We ran DFT-LDA on Sc₂SbSe [P4/mmm] (keeping the In₂SbSe lattice) and found that its N(E) within ~0.2 eV of EF is 0.578 states/eV per atom and its avg. Fermi velocity vF is 4.507 10⁵ m/s.
When AuTi₃N [Pm3̄m] is calculated with r2SCAN+D3(BJ)-ATM, the N(E) within ~0.2 eV of EF is 0.726 states/eV per atom, the electron spin polarization in an energy window around EF is 57.25 % and the maximum atom-resolved spin moment is 0.250 μ_B.
We ran r2SCAN+SOC on Pt3Ag [Cmmm] and found that its N(E) within ~0.2 eV of EF is 0.826 states/eV per atom and its avg. Fermi velocity vF is 4.578 10⁵ m/s.
We ran HISS on SnInAu₂Sb₂ [R3m] (remark: doubtful: it relaxed to a cell whose proportions differ from the given one's by over 8%) and found that its N(E) within ~0.2 eV of EF is 0.301 states/eV per atom.
We ran optB88-vdW on Ti2Pd2Au2InAl [P-4m2] and found that its N(E) within ~0.2 eV of EF is 0.604 states/eV per atom.
We ran DFT-LDA on Zn₂AlSrSi₂ [P3̄m1] and found that its N(E) within ~0.2 eV of EF is 0.280 states/eV per atom.
When IrGe [P2₁3] is calculated with DFT-LDA, the N(E) within ~0.2 eV of EF is 0.165 states/eV per atom.
We ran GGA-PBEsol on NbRhCu4 [F-43m] (remark: doubtful: the average over energy may be far from the value at the Fermi level itself, and can even change the other way) and found that its N(E) within ~0.2 eV of EF is 0.322 states/eV per atom.
When Zn₃Ni₃Ge [R3̄m] is calculated with HSE (remark: doubtful), the N(E) within ~0.2 eV of EF is 0.314 states/eV per atom.
Experimentally, Ir (Fm-3m) has a product of resistivity and mean free path of 3.8 10⁻¹⁶ Ω m² (film, 295 K, by Fuchs' model, Fuchs-Sondheimer fit of resistivity against thickness). We ran r2SCAN+rVV10 on fcc Ir (uniaxial strain ∥ [110]: -0.8%) and found that its N(E) within ~0.2 eV of EF is 0.879 states/eV per atom, its avg. Fermi velocity vF is 8.120 10⁵ m/s, its direction-averaged Drude plasma frequency is 10.81 eV, its ρ × λ (directional average) is 3.716 10⁻¹⁶ Ω m², its energy relative to the unstrained structure is 1.830 meV/atom and its tension-positive uniaxial stress is -5.157 GPa.
When MgCd2Te3 [P-3m1] is calculated with r²SCAN, the N(E) within ~0.2 eV of EF is 0.284 states/eV per atom.
We ran LDA (VWN) on InCuAu₄ [P3m1] and found that its N(E) within ~0.2 eV of EF is 0.277 states/eV per atom.
When Cu₂RuV [P4/mmm] is calculated with r²SCAN, the N(E) within ~0.2 eV of EF is 0.738 states/eV per atom and the avg. Fermi velocity vF is 3.103 10⁵ m/s.
We ran GGA-PBEsol on AlAg [Cmcm] and found that its N(E) within ~0.2 eV of EF is 0.248 states/eV per atom, its direction-averaged Drude plasma frequency is 7.875 eV and its ρ × λ (directional average) is 9.908 10⁻¹⁶ Ω m².
When SnNiPd [P4/nmm] is calculated with HISS, the N(E) within ~0.2 eV of EF is 0.153 states/eV per atom.
We ran optB88-vdW on RhCu3 [I4/mmm] and found that its N(E) within ~0.2 eV of EF is 0.676 states/eV per atom and its avg. Fermi velocity vF is 2.109 10⁵ m/s.